First-principles data

| Crystal | Space group | System | Method | Remark | ω_max(Γ) [1/cm] | measured |
|---|---|---|---|---|---|---|
| NiWO4 | P2/c | -2% biaxial strain in the (001) plane | hybrid DFT (HSE06) | not the ground state; without LO-TO splitting | 933 | unstrained NiWO4 (wolframite, monoclinic, P2/c): highest zone-centre phonon 891 cm⁻¹ (powder, Raman) |
| RbNaTeCl6 | P312 | -3.6% uniaxial strain along [1-100] | r2SCAN+D3(BJ) | without LO-TO splitting | 282 | - |
| Hg2Zn4S3Se3 | P3m1 | +2% uniaxial strain along [0001], other dimensions held | DFT (r2SCAN) | without LO-TO splitting | 320 | - |
| SbAlO2S | P4mm | - | DFT (r2SCAN) | without LO-TO splitting | 600 | - |
| TlBiCl6 | P312 | - | HSE06+D3 | without LO-TO splitting | 255 | - |
| Cs2MgSnCl6 | Fm-3m | - | DFT-PBEsol | without LO-TO splitting | 272 | - |
| P2O2Te | I4/mmm | - | hybrid DFT (HSE06) | without LO-TO splitting | 448 | - |
| Be4CdTe5 | I-4m2 | +0.8% uniaxial strain along [001] | DFT (r2SCAN) | without LO-TO splitting | 511 | - |
| Cd2Si2P3As | C2 | - | DFT (r2SCAN) | without LO-TO splitting | 476 | - |
| VS | Pnma | - | hybrid DFT (HSE06) | without LO-TO splitting | 419 | - |
| Na2CsNbO4 | I-42m | - | BLYP+D3(BJ) | without LO-TO splitting | 786 | - |
| Zr4Si2CN | P-3m1 | on the lattice of Ti4Si2CN | DFT (r2SCAN) | without LO-TO splitting | 713 | - |